r2SCAN+rVV10 predicts that perovskite samarium scandate has a V/N of 12.6 Å3/atom. In the lab, it shows a volume of 12.70 Å³/atom (diffraction).
PBEsol gives URu₂Zn [P4/mmm] a V/N of 15.4 Å3/atom.
RPBE gives CaCu6Ge2 [P4/mmm] (compare: mixture) a V_0 (RPBE) of 15.81 Å3/atom and a RPBE formation energy of -0.157 eV atom⁻¹.
r2SCAN gives the (114) surface of SrCu9Si4 [I4/mcm] a surface energy per unit area of 1.45 J/m^2.
r2SCAN predicts that a (1 0 1)-oriented ThIrSi₃ surface [I4mm] has a surface energy per unit area of 1.55 J/m^2.
r2SCAN+rVV10 predicts that Mg₄CdTe₅ [I4̄] has a bulk modulus B_0 of 39 GPa.
r2SCAN+rVV10 predicts that CdIn4As4S [R3m] has a V/N of 27.6 Å3/atom.
r2SCAN predicts that K₃YSi₂O₇ [P6₃/mmc] has a magnetic moment of 0.00 μ_B/atom.
r2SCAN+rVV10 gives the (0001) surface of Ho2NBr2 [R-3m] a surface energy per unit area of 0.14 J/m^2.
r2SCAN predicts that Cu2HgSiS4 [Pmn21] has an enthalpy of formation of -0.49 eV atom⁻¹.
r2SCAN predicts that LaHgGa [P6̄m2] has a V/N of 25.3 Å3/atom.
the study of adsorption in HSE06+D4 (starting from r2SCAN's structures) gives a (1 0 0)-oriented Nb₆RhAu surface [Pm3̄] a ΔE_O* (HSE06+D4) of -2.28 eV.
r2SCAN predicts that Co₂RuPb₃ [Pmma] has a V/N of 20.4 Å3/atom.
a hydrogen-like model (on r2SCAN's band mass) gives a Mg_Ge center in BeZnGe₂As₄ [I4̄2m] (remark: a hydrogen-like estimate) an acceptor transition level relative to the valence band maximum of 0.02 eV and a min(E_T − E_V, E_C − E_T) for the deepest defect level of 0.10 eV.
HSE06 gives AgZnGaTe₃ [C222] a calculated minimum direct band gap of 1.01 eV and a calculated band gap with SOC of 0.75 eV.
r2SCAN predicts that Li₂PtGe₂ [Immm] has a mass density of 6.85 g/cc, a ΔE vs. competing phases of 69 meV/atom, a cohesive energy of 3.79 eV atom⁻¹ and a DOS at E_F of 0.23 per eV per atom.